DFT results

SevenNet-l3i5 (machine-learned potential) predicts that NiAs-type SnCu in P63/mmc (at 6 GPa) has a volume of 18.0 A^3/atom. As measured, SnCu (P63/mmc) at ambient pressure has a volume of 19.33 Å³/atom (diffraction).
GGA-PBEsol gives zircon-type hafnium(IV) silicate an a of 6.581 angstrom, a lattice constant c of 5.965 angstrom, a calculated density of 6.956 g/cm3, a mean distance to the closest neighbouring atom of 1.711 angstrom, a shortest center-to-vertex distance in the Si coordination polyhedron of 1.631 angstrom and a maximum first-shell Si–neighbour separation r_max of 1.631 angstrom. Experiment gives it a = 6.573 Å (zircon type (hafnon), synthetic) and a density of 7 g/cm³ (tetragonal, 298 K).